{"compound": "L10 AuCu", "space_group": "P4/mmm, no. 123", "system": "[100] axis strained by +2%, remaining dimensions unchanged", "method": "EAM (force field)", "strain energy [meV atom⁻¹]": 4.689, "uniaxial stress σ (positive in tension) [GPa]": 5.114}
{"compound": "SrAu₂O₄", "space_group": "I4₁/a, no. 88", "method": "DFT-r2SCAN", "minimum optical phonon frequency ω_min at the Γ point (imaginary modes negative) [cm^-1]": 103.8, "lattice thermal conductivity (κ_xx + κ_yy + κ_zz)/3 at room temperature [W m⁻¹ K⁻¹]": 14.69, "κ_L (⊥ c, 300 K) [W m⁻¹ K⁻¹]": 13.49, "lattice thermal conductivity κ_L along c at room temperature [W m⁻¹ K⁻¹]": 17.09, "isotopically pure lattice thermal conductivity κ_pure at room temperature, averaged over x, y and z [W m⁻¹ K⁻¹]": 14.71}
{"compound": "Mg₂SiGeN₄", "space_group": "Pc, no. 7", "method": "HSEsol", "remark": "doubtful: it includes the strain energy of another functional's geometry", "mixing enthalpy with respect to Pna21 MgSiN₂ and Pna21 MgGeN₂ [meV atom⁻¹]": 2.261}
{"compound": "AcHgO6I", "space_group": "P312", "method": "r²SCAN+D3(BJ)", "formation energy [eV/atom]": -1.42}
{"compound": "BaS3", "space_group": "Aea2", "method": "DFT-PBEsol", "atomic volume [Å³ per atom]": 27.1, "measured": "BaS3 (P21212): volume 24.16 Å³/atom (diffraction)"}
{"compound": "Cu₄SnPbS₆", "space_group": "Cm, no. 8", "method": "DFT-r2SCAN", "ρ [g/cm³]": 5.190, "average nearest-neighbor distance [Å]": 2.318, "cell length a [Å]": 6.665, "cell parameter along the b axis [Å]": 11.72, "lattice constant c [Å]": 6.651, "∠(a, c) of the conventional cell [degrees]": 107.9}
{"compound": "Ba₂LaNbO₆", "space_group": "C2/m, no. 12", "system": "uniaxial [010] strain of -1%", "method": "DFT-PBEsol", "computed minimum vertical band gap [eV]": 3.256}
{"compound": "Pt2GeSi", "space_group": "Cm", "system": "on the lattice of Sn2GeSi", "method": "mBEEF", "remark": "doubtful: the cell isn't fully relaxed", "computed bandgap energy [eV]": 0.00}
{"compound": "Mg₃ZnSTe₃", "space_group": "R3m, no. 160", "method": "MACE-MPA-0 (machine-learned potential)", "C44 [GPa]": 13.60, "polycrystalline Poisson's ratio ν (Hill average)": 0.336, "isotropic aggregate V_P [km s⁻¹]": 4.185, "transverse elastic wave velocity in the polycrystal [km s⁻¹]": 2.079, "Debye temperature from elastic wave velocities [K]": 222.5}
{"compound": "LaYO₂H₂", "space_group": "P4̄m2, no. 115", "system": "1/1 SL", "method": "SG4", "static dielectric constant ε_0": 17.1}
{"compound": "hcp silver", "space_group": "P6₃/mmc, no. 194", "system": "shear strain of +0.75% between the [112̄0] and [0001] directions", "method": "DFT (LDA)", "DOS within ~0.2 eV of E_F [states/eV per atom]": 0.275, "mean magnitude of the group velocity on the Fermi surface [10⁵ m/s]": 13.50, "strain energy [meV atom⁻¹]": 0.004, "shearing stress [GPa]": 0.125}
{"compound": "BiSbTe₂Br₂", "space_group": "Pm, no. 6", "method": "vdW-DF3-opt2", "conduction-band effective mass [m_0]": 0.18}